Calculated properties

According to r2SCAN+rVV10, As<sub>4</sub>Cl<sub>4</sub>P<sub>2</sub>Pb<sub>3</sub> in P3m1 (remark: doubtful: it includes the strain energy of another functional's geometry) has a formation energy of -0.20 eV per atom.
At the PW91 level, AgCuInNi<sub>3</sub> in P-6m2 (at 10 GPa) shows an electronic DOS in a window of about ±0.2 eV centered on the Fermi energy of 0.591 states/eV per atom.
According to SCAN, AuInNiZr in P4mm has an electronic DOS in a window of about ±0.2 eV centered on the Fermi energy of 0.354 states/eV per atom and a mean Fermi speed of 6.550 10⁵ m/s.
At the DFT-PBE level, CeNi<sub>4</sub>Si in Cmmm shows a lattice parameter a of 5.079 Å, a b of 8.175 Å, a c-axis length of 4.023 Å, a density of 8.011 g/cm3 and a ⟨d<sub>NN</sub>⟩ of 2.466 Å.
According to DFT-PBE, RhY<sub>2</sub>Zn in P4/mmm (remark: without LO-TO splitting) has a top zone-centre optical mode of 178 cm-1.
According to DFT-PBEsol, CoMnPdPt<sub>5</sub> in Pmm2 (on the lattice of MnPdCoNi5) has a ⟨d<sub>NN</sub>⟩ of 2.459 Å and a mean distance d<sub>avg</sub> of the 12 nearest atoms from the Pt site of 2.517 Å.
According to DFT-PBEsol, CCa<sub>4</sub>I<sub>4</sub> in I4/mmm (at 4.5 GPa) has an atomic volume of 25.7 Å³/atom.
At the DFT-PBE level, Ni<sub>3</sub>Ru in R-3m shows a magnetization M of 0.30 Bohr magnetons per atom.
Measurements on La2O3 (C-form, Ia-3) find an optical gap of 5.6 eV (film, onset of strong absorption, UV absorption edge). According to HSE06@PBE, A-lanthanum(III) oxide (-0.8% biaxial strain in the (0001) plane) has a theoretical E<sub>g</sub>^dir of 5.855 eV.
At the PBE+U level, F<sub>8</sub>Fe<sub>2</sub>Li<sub>4</sub>O in Cc shows a formation energy of -2.81 eV per atom.
According to PET-OMAD-S (machine-learned potential), Ge<sub>3</sub>N<sub>8</sub>Zr<sub>3</sub> in R-3m has a formation energy of -0.75 eV per atom.
At the DFT-PBEsol level, HfNZr in Cmmm (-0.8% biaxial strain in the (100) plane) shows a N(E<sub>F</sub>) of 0.469 states/eV per atom, a strain energy of 2.865 meV per atom and a mean in-plane stress σ<sub>∥</sub> (positive = tensile) of -3.621 GPa.
According to DFT-PBEsol, CoNiPt<sub>2</sub> in I-4m2 has an atomic volume of 12.9 Å³/atom.
At the PET-MAD-S 1.6 (machine-learned potential) level, AgCuInSn in Pm (remark: without LO-TO splitting) shows a top zone-centre optical mode of 183 cm-1.
At the MACE-MPA-0 (machine-learned potential) level, C<sub>4</sub>Hf<sub>4</sub>PZr in R3m shows a c<sub>44</sub> of 154.0 GPa, a Poisson's ratio from the Hill-averaged bulk and shear moduli of 0.242, a longitudinal acoustic velocity (polycrystalline average) of 6.312 km s⁻¹, an isotropic aggregate V<sub>S</sub> of 3.684 km s⁻¹ and a Debye temperature from elastic constants of 509.9 K.
According to DFT-PBE, Al<sub>2</sub>BiP in R-3m (+2.4% biaxial strain in the (0001) plane, other dimensions held) (remark: doubtful: it includes the strain energy of another functional's geometry) has a strain energy of -2.079 meV per atom.
At the MACE-MPA-0 (machine-learned potential) level, HfS<sub>6</sub>Zr<sub>2</sub> in I4/mmm shows a c<sub>11</sub> of 119.6 GPa, a c<sub>12</sub> of 119.5 GPa, a c<sub>13</sub> of 70.45 GPa, a c<sub>33</sub> of 169.9 GPa and a c<sub>44</sub> of 0.78 GPa.
At the MS2 level, BaO<sub>6</sub>PbSn<sub>2</sub> in P4/mmm (remark: doubtful) shows an orientationally averaged effective hole mass (harmonic average) of 1.446 m_e.
At the r2SCAN+rVV10 level, C<sub>4</sub>NbTa<sub>2</sub>Ti in P2/m shows an electronic DOS in a window of about ±0.2 eV centered on the Fermi energy of 0.327 states/eV per atom.
According to DFT-PBEsol, GeS<sub>7</sub>Sb<sub>3</sub>Sc in P3m1 (-2% uniaxial strain along [0001]) (remark: doubtful: it includes the strain energy of another functional's geometry) has a strain energy of -1.548 meV per atom.
According to DFT (LDA), Ge<sub>3</sub>S<sub>2</sub>Se in P-3m1 (remark: without LO-TO splitting) has a top zone-centre optical mode of 263 cm-1.
According to DFT-PBEsol, AuBi3 in P4/mmm (at 3 GPa) has a lattice parameter a of 3.098 Å, a c-axis length of 11.97 Å, a density of 11.91 g/cm3, a ⟨d<sub>NN</sub>⟩ of 2.830 Å, a shortest bond length from Bi to its first coordination sphere of 2.740 Å and a maximum distance from Bi to its first-shell neighbors of 3.244 Å.
According to DFT-r2SCAN, AlLaO<sub>6</sub>Sc<sub>2</sub> in Pmn2<sub>1</sub> has a density of 4.860 g/cm3, a ⟨d<sub>NN</sub>⟩ of 1.951 Å, a lattice parameter a of 8.209 Å, a b of 5.420 Å, a c-axis length of 5.403 Å and a mean distance d<sub>avg</sub> of the 6 nearest atoms from the Sc site of 2.134 Å.
According to HSE06@PBE, a sheet of NbOBrI (+3% biaxial strain in its plane) has a theoretical band gap E<sub>g</sub> of 1.98 eV.
At the DFT-PBEsol level, Ba2TiSnO6 in P4/mmm (remark: doubtful) shows an orientationally averaged effective hole mass (harmonic average) of 1.064 m_e.
At the PBE+D3(BJ) level, tsumoite (bismuth monotelluride) shows a theoretical band gap E<sub>g</sub> of 0.00 eV.
According to PET-OMat-S+D3(BJ) (machine-learned potential), Cd<sub>4</sub>S<sub>3</sub>Se in P3m1 has an atomic volume of 26.0 Å³/atom.
At the HSE06@PBE level, In3GaO6 in R3 shows a theoretical E<sub>g</sub>^dir of 3.039 eV.
According to DFT-PBE, cubic trihafnium tetranitride in I-43d (+1% biaxial strain in the (111) plane) (remark: doubtful) has a strain energy of 2.490 meV per atom.
According to BLYP, CuKMoN<sub>2</sub> in P-4m2 (-1.5% uniaxial strain along [100]) has an electronic DOS in a window of about ±0.2 eV centered on the Fermi energy of 0.562 states/eV per atom.
In the lab, Si (Fd-3m) shows a volume of 20.02 Å³/atom (300 K, diffraction). At the DFT-PBE level, diamond cubic elemental silicon shows an atomic volume of 20.4 Å³/atom.
According to DFT-PBEsol, BaO<sub>6</sub>Ru<sub>2</sub>Sr in Amm2 (+0.5% biaxial strain in the (010) plane) has a theoretical band gap E<sub>g</sub> of 0.00 eV.